Compound & Space group & System & observed & Method & Remark & Result \\
\hline
LaIr2 & Fd-3m & - & volume 18.92 Å³/atom (diffraction) & HSE06 hybrid DFT & - & mean atomic volume 18.8 Å³/atom \\
α-B & R-3m, #166 & - & B (amorphous): smallest direct gap 1.38 eV (film, from spectral dependence of imaginary permittivity, optical constants) & r²SCAN0 & - & calculated direct gap E_g,dir 3.203 eV \\
HfMnAu4 & P4/mmm & - & - & r²SCAN+SOC & - & total magnetic moment per atom 0.70 μB per atom \\
Au2HPS4 & P1, #1 & +1% (001) biaxial strain & - & DFT (PBEsol) & - & strain energy 0.270 meV/atom; average in-plane stress (tensile positive) 0.192 GPa \\
platinum titanium niobium sulfide (PtTiNb2S8) & P3m1, #156 & +1.2% (0001) biaxial strain & - & GFN1-xTB (tight binding) & doubtful: it relaxed to a cell whose proportions differ from the given one's by over 8% & DOS within ~0.4 eV of E_F 1.053 states/eV per atom; strain energy 1.578 meV/atom; average in-plane stress (tensile positive) 1.134 GPa \\
Ag-Y-Ga compound AgY4Ga3 & P4/mmm, #123 & - & - & PET-OMat-S (machine-learned potential) & - & lowest optical phonon frequency at Γ (imaginary shown as negative) 40.99 1/cm \\
MgScNS & P4/mmm, #123 & - & - & r2SCAN meta-GGA & doubtful & relative permittivity ε_r (electronic contribution, averaged over directions) 7.852; directionally averaged long-wavelength refractive index 2.802 \\
Ni2As & P4/nmm & - & - & DFT (PBEsol) & - & ρλ product along [001] 8.801 10⁻¹⁶ Ω m² \\
Ag2HgSnS2Se2 & Fmm2, #42 & - & - & HSE06 hybrid DFT & - & formation energy -0.32 eV/atom \\
rubidium thallium niobium selenide (RbTl2NbSe4) & I-42m, #121 & - & - & r2SCAN meta-GGA & - & cell length a 7.938 Å; unit-cell parameter c 8.369 Å; mass per unit volume 5.687 g/cm^3; mean nearest-neighbor separation 2.745 Å \\
Lu-Au compound LuAu4 & I4/mmm, #139 & - & - & optB86b-vdW & doubtful: it includes the strain energy of another functional's geometry & formation energy -0.47 eV/atom \\
Ag-Y-Al compound AgYAl & P6_3/mmc, #194 & - & - & r2SCAN meta-GGA & - & DOS within ~0.2 eV of E_F 0.513 states/eV per atom \\